Calculations on BaAgP (P6₃/mmc) with HSE yield a calculated energy band gap of 0.7 eV.
With HSE, we obtain for SbTeSe (C2/m) a calculated energy band gap of 0.3 eV.
With r²SCAN, we obtain for HfTiC₂ (I4₁/amd) a calculated energy band gap of 0.0 eV.
With HSE, we obtain for LaPdBi (F-43m) a calculated energy band gap of 0.5 eV. When it is measured, the band gap is 0.05 eV (polycrystal, thermal activation of resistivity above room temperature).
Calculations on 2H-CuAlO2 (P63/mmc) with r²SCAN+U+rVV10 yield a calculated energy band gap of 2.6 eV.
Calculations on SrMg₂N₂ (P3̄m1) with HSE yield a calculated energy band gap of 2.9 eV.
With r²SCAN, we obtain for M'-ErTaO₄ (remark: 4f levels left out) a calculated energy band gap of 4.6 eV.
Calculations on CsLiZnO₂ (I4̄m2) with HSE yield a calculated energy band gap of 4.2 eV.
With HSE, we obtain for Bi₂FeGaO₆ (R3) a calculated energy band gap of 3.4 eV.
With r²SCAN, we obtain for Mg₂Fe₃Ga (P6₃/mmc) a calculated energy band gap of 0.0 eV.
With r²SCAN+U+rVV10, we obtain for WO(PO4) (P21) a calculated energy band gap of 1.0 eV.
Calculations on HgCdSeS (Cc) with G0W0 with spin-orbit coupling yield a calculated energy band gap of 0.8 eV.
Calculations on Ca₃HgBi₂ (P3̄m1) with r²SCAN (remark: without spin-orbit coupling) yield a calculated energy band gap of 0.0 eV.
With GW (G₀W₀@r²SCAN), we obtain for Hg₂Cd₂ZnSe₅ (C2) a calculated energy band gap of 0.9 eV.
With HSE, we obtain for PbMgO₃ (R3̄) a calculated energy band gap of 2.4 eV.
With DD-RSH-CAM with spin-orbit coupling, we obtain for Rb₄OBr₂ (I4/mmm) a calculated energy band gap of 4.0 eV.